ScRe2 (P63/mmc): calculated and measured properties

Superconducting temperature
- calculated, r2SCAN meta-GGA: 3.2 K
- calculated, PBEsol+SOC, by McMillan's formula: 1.7 K
- calculated, anisotropic Eliashberg theory in r2SCAN: 3.8 K
- calculated, PBEsol+SOC: 1.6 K
- calculated, r2SCAN, by Allen and Dynes formula: 3.5 K
- calculated, r2SCAN, by McMillan's formula: 3.4 K
- calculated, isotropic Eliashberg theory in r2SCAN: 3.3 K
- calculated, PBEsol+SOC, by Allen and Dynes formula: 1.8 K
- expt.: 4.2 K (MgZn2 type)

Lattice constant c
- calculated, DFT (PBEsol): 8.511 Å
- calculated, DFT (PBE): 8.584 Å
- expt.: 8.592 Å (diffraction)
- expt.: 8.584 Å (MgZn2 type (C14))

Band gap
- calculated, r2SCAN meta-GGA: 0.00 eV
- calculated, DFT (PBE): 0.00 eV
- calculated, HSE06 hybrid DFT: 0.00 eV
- calculated, mBEEF: 0.00 eV
- calculated, DFT-LDA: 0.00 eV
- calculated, DFT (PBEsol): 0.00 eV
- calculated, r2SCAN+rVV10: 0.00 eV
- expt.: 0 eV (MgZn2 type, a metal, no gap)

Lattice constant a
- calculated, DFT (PBE): 5.288 Å
- calculated, DFT (PBEsol): 5.24 Å
- expt.: 5.264 Å (MgZn2 type (C14))

Volume
- calculated, DFT (PBE): 17.36 Å³/atom
- calculated, r2SCAN meta-GGA: 17.13 Å³/atom
- calculated, MACE-MPA-0 (machine-learned potential): 17.45 Å³/atom
- calculated, DFT (PBEsol): 16.86 Å³/atom
- calculated, r2SCAN+rVV10: 17.02 Å³/atom
- calculated, PET-MAD-S 1.6 (machine-learned potential): 17.05 Å³/atom
- expt.: 17.23 Å³/atom (diffraction)